First-principles data

When SnGe4 (R3m) is calculated with MACE-MPA-0 (machine-learned potential), the softest optical mode frequency at q = 0 (negative if unstable) is 37.02 cm-1.

We ran r²SCAN on Na2SnMn3O8 (Cmc21) and found that its largest single-site spin moment (m_max) is 3.760 μB.

When RbMg2AsSe (I-4m2) (biaxially strained by -1.5% in the (001) plane) is calculated with PBE+D3(BJ), the calculated lowest direct bandgap is 0.860 eV.

When rhombohedral perovskite caesium germanium iodide is calculated with GW (G0W0 from PBE), the calculated Eg is 0.8 eV. In the lab, it shows a band gap of 1.63 eV.

When Sr5Mn2CrO10 (I4/mmm) is calculated with PBE+U, the net magnetic moment μ is 0.2 Bohr magnetons per atom.

When InGaAlAs3 (P3m1) (-4.5% biaxial strain in the (0001) plane, other dimensions held) is calculated with GGA-PBE, the mean nearest-neighbour (NN) spacing is 2.457 angstrom, the minimum first-shell distance around As is 2.435 angstrom and the longest As–neighbour distance in the first coordination sphere is 2.612 angstrom.

We ran LDA (VWN) on NbAg (R-3m) (remark: doubtful: it includes the strain energy of another functional's geometry) and found that its energy difference ΔE with respect to the Cmmm phase is 47.52 meV per atom.

When Ba2ZrTiO6 (Fm-3m) (+4.5% (001) biaxial strain, out-of-plane dimension fixed) is calculated with GGA-PBEsol, the calculated lowest direct bandgap is 1.981 eV.

We ran GGA-PBE on Ba-122 (Ba-122) (remark: doubtful) and found that its density of electronic states g(E) within roughly 0.2 eV on either side of the Fermi level is 0.644 states/eV per atom.

When Ge2Sb2Se2Te3 (Cm) is calculated with GGA-PBEsol, the calculated Eg is 0.0 eV.

When KSn2Cl5 (I4/mcm) is calculated with r²SCAN, the reciprocal of the direction-averaged inverse hole effective mass is 1.447 mₑ.

When Al2NiAg (R3m) is calculated with vdW-DF-C09 (remark: doubtful: it includes the strain energy of another functional's geometry), the heat of formation is -0.1 eV atom⁻¹.

When ScAlO3 (Cm) (-1.2% uniaxial strain along [001]) is calculated with SevenNet-l3i5 (machine-learned potential), the mean atomic volume is 11 Å3/atom. Experiment gives unstrained ScAlO3 (Pnma) a volume of 9.30 Å³/atom (diffraction).

We ran GGA-PBEsol on NbTi5C2N2 (C2) (biaxially strained by -1% in the (001) plane) and found that its mean atomic volume is 11 Å3/atom.

When ZrTa (R-3m) is calculated with GGA-PBEsol, the mean atomic volume is 20 Å3/atom.

When ordered Al0.5Ga0.5N (P4/mmm) (keeping the ScGaN2 lattice) is calculated with HSEsol, the calculated Eg is 1.2 eV.

We ran GGA-PBEsol on LiAg7 (Fm-3m) and found that its density of electronic states g(E) within roughly 0.2 eV on either side of the Fermi level is 0.273 states/eV per atom, its G_VRH is 35.47 GPa, its Young's modulus (Voigt–Reuss–Hill average) is 95.21 GPa, its second-order elastic constant C11 is 122.2 GPa, its second-order elastic constant C12 is 89.68 GPa and its second-order elastic constant C44 is 59.39 GPa.

We ran PET-OMat-S (machine-learned potential) on HfTiZr2O8 (I-42m) (biaxially strained by -0.75% in the (110) plane) and found that its total energy per atom referenced to zero strain is 0.465 meV per atom and its average in-plane normal stress (+ tensile, − compressive) is -0.980 GPa.

When Ta3AlC2 (P63/mmc) (-1.5% biaxial strain in the (0001) plane) is calculated with GGA-PBE, the calculated Eg is 0.0 eV.

We ran GGA-PBEsol on ordered Ta0.5Nb0.5N (Cm) and found that its softest optical mode frequency at q = 0 (negative if unstable) is 169.3 cm-1.

When In4S5Se (C2) (-0.5% uniaxial strain along [100]) is calculated with LDA, the unit-cell edge length a is 11.35 angstrom, the lattice parameter b is 6.577 angstrom, the c-axis length is 7.041 angstrom, the crystallographic density Dx is 5.293 g/cm^3, the mean nearest-neighbour (NN) spacing is 2.541 angstrom and the minimum first-shell distance around In is 2.520 angstrom.

When cubic palladium diselenide is calculated with PET-MAD-S 1.6 (machine-learned potential), the mean atomic volume is 20 Å3/atom. Measurements on PdSe2 (Pbca) find a volume of 21.20 Å³/atom (diffraction).

When NbCr2CN2 (P3m1) is calculated with GGA-PBE, the density of electronic states g(E) within roughly 0.2 eV on either side of the Fermi level is 0.365 states/eV per atom.

We ran GGA-PBEsol on Ba2ZrRuO6 (Fm-3m) and found that its density of electronic states g(E) within roughly 0.2 eV on either side of the Fermi level is 0.268 states/eV per atom, its spin polarisation in the vicinity of the Fermi level is -94.87 % and its largest single-site spin moment (m_max) is 1.083 μB.

We ran GGA-PBEsol on a sheet of GeSe (+0.8% biaxial strain in its plane) and found that its electron affinity (EA) is 3.5 eV.

When ZrCl4 (zirconium(IV) chloride) (P2/c) is calculated with HSE03, the calculated Eg is 4.6 eV.

We ran GGA-PBEsol on V3Zn (Pmm2) (remark: doubtful) and found that its mean nearest-neighbour (NN) spacing is 2.378 angstrom.

We ran GGA-PBE on ordered Hf0.5Zr0.5Se2 (P-4m2) and found that its crystallographic density Dx is 6.731 g/cm^3, its mean nearest-neighbour (NN) spacing is 2.685 angstrom, its unit-cell edge length a is 4.629 angstrom, its c-axis length is 6.741 angstrom and its avg. NN distance at the Se site (2 neighbors) is 2.685 angstrom.

We ran HSE06@PBE on SrSnO2 (P4mm) and found that its calculated lowest direct bandgap is 1.899 eV.

When ZrPtGe (F-43m) is calculated with r²SCAN, the softest optical mode frequency at q = 0 (negative if unstable) is 173.9 cm-1.

When RbKAl2Cl8 (Cmmm) is calculated with rVV10, the heat of formation is -1.8 eV atom⁻¹.

We ran r²SCAN on Ca3WO6 (tricalcium tungstate) (R-3) (biaxially strained by +1% in the (0001) plane) and found that its strain perpendicular to the (0001) plane is -1.072 %.